At the DFT-LDA level, rutile RuO₂ shows a volume per atom of 10 Å³ per atom. When it is measured, the volume is 10.46 Å³/atom (diffraction).
At the optPBE-vdW level, AlRh [P4₂/mmc] shows a volume per atom of 14 Å³ per atom.
According to GGA-PBEsol, AlInSe₃ [R32] has a volume per atom of 23 Å³ per atom.
According to GGA-PBEsol, BaCF [C2/m] has a volume per atom of 21 Å³ per atom.
According to r²SCAN, vacancy-ordered double perovskite PtCs₂Br₆ [Fm3̄m] has a volume per atom of 35 Å³ per atom.
At the SevenNet-0 (machine-learned potential) level, Ag₈SeF₆ [R3̄] shows a volume per atom of 16 Å³ per atom.
According to SCAN, IrRh [R-3m] has a volume per atom of 14 Å³ per atom.
At the PET-MAD-S 1.6 (machine-learned potential) level, AlTi₂TaB [P4/mmm] shows a volume per atom of 15 Å³ per atom.
At the GGA-PBEsol level, D019 Ir₃W shows a volume per atom of 14 Å³ per atom. As measured, it has a volume of 14.35 Å³/atom (diffraction).
According to r²SCAN, RbCdP [P63/mmc] has a volume per atom of 30 Å³ per atom.
According to HISS+SOC, AgTa₂ [P4/nmm] has a volume per atom of 18 Å³ per atom.
According to MACE-MPA-0 (machine-learned potential), In₅N₂PSb₂ [Imm2] has a volume per atom of 24 Å³ per atom.
At the HSE level, CuGeAs2 [I-42d] shows a volume per atom of 21 Å³ per atom.
According to SevenNet-0 (machine-learned potential), CsCl-type InRh has a volume per atom of 17 Å³ per atom. Measurements on it find a volume of 16.32 Å³/atom (diffraction).
At the r²SCAN level, SrNiGe2 [R-3m] shows a volume per atom of 20 Å³ per atom.
According to GGA-PBEsol, AlRu [P4mm] has a volume per atom of 13 Å³ per atom. In the lab, AlRu (Pm-3m) shows a volume of 13.39 Å³/atom (diffraction).